| Compound | Space group | System | experimental value | Functional | Remark | Result |
|---|---|---|---|---|---|---|
| Ti2Se3S | - | two-dimensional (2D) nanosheet, both in-plane lattice constants changed by +4.5% | - | PET-MAD-S 1.6+D3(BJ) (machine-learned potential) | - | energy relative to the unstrained cell 38.26 meV/atom; mean in-plane stress, positive in tension 3.631 N/m |
| LaYS3 (lanthanum yttrium sulfide) | P3m1, No. 156 | +1% axial strain in the [11-20] direction | - | PBE | - | volume 25 Å³/atom |
| Cu2NiSn | Cmcm | -1% biaxial strain in the (001) plane | - | PBEsol | - | density of states within about 0.2 eV of the Fermi level 0.443 states/eV per atom |
| CuGaTe2 (copper gallium ditelluride) | - | two-dimensional (2D) nanosheet | - | PW91 | - | density of states within about 0.2 eV of the Fermi level 0.614 states/eV per atom |
| WSeTe | P-3m1 | - | - | PBE+D3(BJ) | - | volume 22 Å³/atom |
| TaWCrAsP2 | Cm | - | - | MACE-MPA-0 (machine-learned potential) | - | volume 15 Å³/atom |
| Sn3Ge2C9 | R3m | - | - | PBE | - | density of states within about 0.4 eV of the Fermi level 0.118 states/eV per atom |
| PdCo | P3m1, No. 156 | ferromagnetic | PdCo (Fm-3m): saturation moment per atom 1.16 μB (extrapolated to 0 K and infinite field, magnetic induction) | PBEsol | - | net moment 1.0 μB/atom |
| cubic Laves phase LuCo2 | Fd-3m | - | - | PBEsol | - | density of states within about 0.2 eV of the Fermi level 1.213 states/eV per atom; spin polarisation near the Fermi level -52.10 %; largest spin moment on one atom 1.015 μB |
| ScB5P6 | Amm2, No. 38 | - | - | optB86b-vdW | - | density of states within about 0.4 eV of the Fermi level 0.236 states/eV per atom |
| NbScLa2O7 | Ama2, No. 40 | - | - | LDA | - | density 6.070 g/cm³; mean distance to the nearest neighbour 2.055 Å; lattice constant a 7.514 Å; lattice constant b 7.308 Å; lattice constant c 10.52 Å; mean distance from the Sc site to its 7 nearest neighbours 2.254 Å |
| GeSiS4 | I-4, No. 82 | +3.6% strain along the [110] axis, no transverse cell relaxation | - | PBE | doubtful | hole mass (harmonic mean over directions) 1.417 m_e |
| Al2B3As5 | R3m, No. 160 | - | - | PET-OMat-S (machine-learned potential) | - | energy of formation 0.0 eV/atom |
| HInO2 | Pmn21, No. 31 | - | optical gap 3.7 eV (at an unstated temperature, by diffuse reflectance, on a powder) | GW (G0W0@PBE) | - | computed smallest direct gap 3.018 eV |
| In2GaN3 | I4/mmm | on the lattice of Sc2GaN3 | - | PET-OMat-S (machine-learned potential) | - | shear modulus (Hill average) 121.9 GPa; Young's modulus (Hill average) 314.8 GPa; elastic constant C11 413.0 GPa; elastic constant C12 153.2 GPa; elastic constant C13 179.6 GPa; elastic constant C33 409.6 GPa |
| ReSSe | P-1 | +2% biaxial strain in the (001) plane, other dimensions held | unstrained ReSSe (alloy, P-1): optical gap 1.39 eV (exciton peak in optical absorption) | HSE06@PBE | - | computed smallest direct gap 1.654 eV |
| Hf4TiGeSi2O16 | P-4m2 | - | - | PET-OMat-S (machine-learned potential) | - | elastic constant C44 73.05 GPa; Poisson's ratio (Hill average) 0.320; longitudinal speed of sound in a polycrystal 6.842 km/s; transverse speed of sound in a polycrystal 3.519 km/s; elastic Debye temperature 519.3 K |
| CsAlMo2O8 | P-3m1 | - | - | r²SCAN | doubtful: it includes the strain energy of another functional's geometry | energy of formation -2.5 eV/atom |
| β-LiPb | Pm-3m | -3.6% uniaxial strain along [110] | unstrained LiPb (Pm-3m): volume 21.84 Å³/atom (diffraction) | revPBE | - | volume 23 Å³/atom |
| Pb5Si6 | C2/c, No. 15 | pressure: 6 GPa | - | TPSS | - | density of states within about 0.4 eV of the Fermi level 0.436 states/eV per atom |
| MgSnN2 (magnesium tin nitride) | P3m1, No. 156 | - | - | PET-OMat-S (machine-learned potential) | - | elastic constant C44 49.82 GPa; Poisson's ratio (Hill average) 0.274; longitudinal speed of sound in a polycrystal 6.221 km/s; transverse speed of sound in a polycrystal 3.472 km/s; elastic Debye temperature 472.4 K |
| Pt2Ge3 | P-3m1, No. 164 | - | - | r²SCAN | - | computed band gap 0.0 eV |
| Cs2SeBr6 | Fm-3m | +1% biaxial strain in the (001) plane | - | r2SCAN+D3(BJ)-ATM | - | static permittivity 7 |
| SnTaPb2O6 | P4/mmm, No. 123 | - | - | PBEsol | - | energy of formation -1.7 eV/atom |
| CuRuTaTi | F-43m, No. 216 | biaxially strained by -0.8% in the (001) plane | - | PBE | - | density of states within about 0.2 eV of the Fermi level 0.808 states/eV per atom; mean Fermi velocity 2.624 10⁵ m/s; energy relative to the unstrained cell 0.277 meV/atom; mean in-plane stress, positive in tension -0.241 GPa |
| NbTaO5 | P2/m, No. 10 | - | - | HSE06@PBE | - | computed band gap 3.8 eV |
| MnTlCs2H6 | Fm-3m, No. 225 | - | - | PBEsol | - | volume 16 Å³/atom |
| tetragonal Cu2BaS2 | - | - | Cu2BaS2 (Pnma): volume 19.51 Å³/atom (diffraction) | PBE+D3 | - | volume 19 Å³/atom |
| NbP (niobium monophosphide) | I41md, No. 109 | biaxially strained by -0.8% in the (100) plane | - | LDA | - | energy relative to the unstrained cell 2.098 meV/atom; mean in-plane stress, positive in tension -2.699 GPa |
| Zr2SrBaO6 | Amm2, No. 38 | +3% [010]/[001] shear strain | - | rigid-ion Morse (force field) | doubtful | energy relative to the unstrained cell 6.335 meV/atom; shear stress 4.651 GPa |
| GaPtMg2 | F-43m, No. 216 | with the lattice vectors of Li2PtGa | - | LDA | - | density of states within about 0.2 eV of the Fermi level 0.229 states/eV per atom; mean Fermi velocity 10.49 10⁵ m/s |
| NbTiO4 | Pmn21, No. 31 | - | - | MACE-MPA-0 (machine-learned potential) | - | bulk modulus 195 GPa |